| compound | space group | method | remark | result | measured |
|---|---|---|---|---|---|
| sodium boride NaB₁₅ | Imma | optB86b-vdW | - | lattice constant a 5.841 Å; lattice constant b 10.286 Å; lattice constant c 8.434 Å | a = 5.847, b = 10.298, c = 8.415 Å (diffraction, on the paper's own axes) |
| BaTe₄O₉ | C2/c | LDA | - | lattice constant a 19.069 Å; lattice constant b 4.383 Å; lattice constant c 22.848 Å; cell angle β 112.46 degrees | - |
| C15 GdFe₂ | - | PBE | - | lattice constant a 7.291 Å | a = 7.43 Å (MgCu2 type, powder, X-ray diffraction) |
| antifluorite disodium sulfide | - | optB88-vdW | - | lattice constant a 6.515 Å | a = 6.53 Å (fluorite, X-ray diffraction) |
| calcium aluminum tungsten oxide Ca₄Al₆WO₁₆ | I4̄3m | vdW-DF3-opt2 | - | lattice constant a 9.381 Å | a = 9.29 Å (diffraction) |
| vacancy-ordered double perovskite Rb2SnBr6 | Fm-3m | r2SCAN | - | lattice constant a 10.761 Å | a = 10.6 Å (J1_1 (K2PtCl6 type), diffraction) |
| tetragonal thallium monosulfide | I4/mcm | rev-vdW-DF2 | - | lattice constant a 7.800 Å; lattice constant c 6.909 Å | a = 7.79, c = 6.79 Å (powder X-ray diffraction at room temperature) |
| NaBa₄Sb₃O₁₂ | Im3̄m | revPBE | - | lattice constant a 8.470 Å | a = 8.221 Å (cubic) |
| thallium copper niobium selenide Tl₃CuNb₂Se₁₂ | P2₁/c | HSEsol | - | lattice constant a 9.683 Å; lattice constant b 13.298 Å; lattice constant c 16.726 Å; cell angle β 118.35 degrees | - |
| smithsonite (zinc(II) carbonate) | - | PBEsol | - | lattice constant a 4.655 Å; lattice constant c 14.885 Å | a = 4.653, c = 15.025 Å (calcite type (smithsonite), 299 K, X-ray diffraction) |
| Ag₄V₂O₇ (silver pyrovanadate) | Pbca | PBE0 | it relaxed far from the starting structure | lattice constant a 10.850 Å; lattice constant b 15.348 Å; lattice constant c 19.715 Å | - |
| Ba₂ZnWO₆ (barium zinc tungstate) | Fm3̄m | revPBE | - | lattice constant a 8.262 Å | a = 8.118 Å (powder XRD) |